Calculated properties

Task: estimate the PBE result for Fe4Co3Ni [I4/mmm, no. 139].
Answer: polycrystalline shear wave velocity 2.809 km/s and elastic Debye temperature θD 415.8 K

Task: estimate the PBEsol result for RhCoAs [Pnma, no. 62].
Answer: net magnetization 0.13 μB/atom

Task: estimate the PBEsol result for BaCaTiSnO6 [I-4, no. 82] (with the lattice vectors of BaSrTiSnO6).
Answer: avg. NN distance rNN 2.111 Å and mean distance d_avg of the 12 nearest atoms from the Ca site 2.841 Å

Task: estimate the r2SCAN result for Pb2SeTe [R-3m, no. 166] (remark: doubtful: it includes the strain energy of another functional's geometry).
Answer: E_f -0.60 eV/atom

Q: What does PBEsol give for HfSiC2 [P3m1]?
A: The cell volume per atom is 13.1 Å3/atom.

Task: estimate the PBE result for MgAu4Sn [F-43m].
Answer: mass per unit volume 12.63 g/cm^3, avg. NN distance rNN 2.941 Å, lattice parameter along the a axis 7.881 Å and mean distance d_avg of the 6 nearest atoms from the Au site 2.786 Å

Q: What does PBE+D3(BJ) give for HgZnPI [P3m1]?
A: The E_f is -0.25 eV/atom.

Task: estimate the SevenNet-l3i5 (machine-learned potential) result for Au2BC2 [I4/mmm, no. 139].
Answer: cell volume per atom 14.1 Å3/atom

Task: estimate the HSE06@PBE result for Cd2Nb2O7 [Fd-3m].
Answer: calculated electronic band gap 3.63 eV

Task: estimate the PET-MAD-S 1.6 (machine-learned potential) result for TaNbGe4 [F222] (remark: without LO-TO splitting).
Answer: maximum zone-center phonon frequency (no LO-TO splitting) 270 cm-1

Q: What does PBEsol give for LiMg7 [P-6m2, no. 187]?
A: The bulk modulus B is 35 GPa.

Q: What does r2SCAN+D3(BJ) give for Hf3NbS8 [P2/m] (-1.5% uniaxial strain along [010])?
A: The density of states within about 0.4 eV of the Fermi energy is 0.225 states/eV per atom, the elastic strain energy is 2.440 meV per atom and the axial stress under uniaxial loading (tensile positive) is -2.360 GPa.

Q: What does PBE give for hafnium nitride (HfN) [Fm-3m, no. 225] (with the lattice vectors of TiN) (remark: without LO-TO splitting)?
A: The maximum zone-center phonon frequency (no LO-TO splitting) is 699 cm-1.

Q: What does PBE give for In2Al3PSb4 [R3m, no. 160] (with the lattice vectors of In2Ga3PSb4)?
A: The avg. NN distance rNN is 2.647 Å and the avg. 1NN shell distance (Al site) is 2.639 Å.

Q: What does r2SCAN give for TaTiV2O8 [Cm, no. 8]?
A: The calculated electronic band gap is 0.00 eV.

Task: estimate the PBE+D3 result for Al4P2AsSb [Cm, no. 8] (ε = +3% along [010], all other strain components zero).
Answer: calculated smallest valence-to-conduction band gap at the same k-point 0.932 eV

Q: What does GLLB-SC give for Ga8P7Sb [Cm, no. 8]?
A: The electron band mass is 0.17 m_0.

Q: What does PET-OMat-S (machine-learned potential) give for GaB3P4 [Amm2] (Ima2 order)?
A: The bulk modulus B is 125 GPa.

Q: What does revPBE+D3 give for wurtzite boron nitride (+1.2% (0001) biaxial strain) (remark: without LO-TO splitting)?
A: The maximum zone-center phonon frequency (no LO-TO splitting) is 1114 cm-1.
Measurements on unstrained BN (hexagonal, AA' stacking, P63/mmc) find a highest zone-centre phonon of 1366 cm⁻¹ (Raman spectroscopy).

Task: estimate the PBE+U result for Ca2ScFe3O8 [P4/mmm, no. 123].
Answer: lattice parameter along the a axis 3.792 Å and unit-cell edge length c 11.75 Å

Task: estimate the PBEsol result for orthorhombic zinc tin nitride [Pna2_1, no. 33] (remark: doubtful: the gap is so narrow that the bands may be crossed or inverted).
Answer: calculated electronic band gap 0.06 eV

Task: estimate the PBEsol result for PbMgSeTe [R3m, no. 160].
Answer: cell volume per atom 26.9 Å3/atom

Q: What does PBEsol give for Li2TaNbO6 [Pmm2]?
A: The E_f is -2.65 eV/atom.

Task: estimate the PBEsol result for GaAlO3 [Cm, no. 8] (-1.5% axial strain in the [001] direction).
Answer: lattice parameter along the a axis 12.16 Å, lattice constant b 2.982 Å, unit-cell edge length c 5.636 Å, mass per unit volume 4.831 g/cm^3, avg. NN distance rNN 1.822 Å and minimum distance from Ga to its nearest neighbors 1.819 Å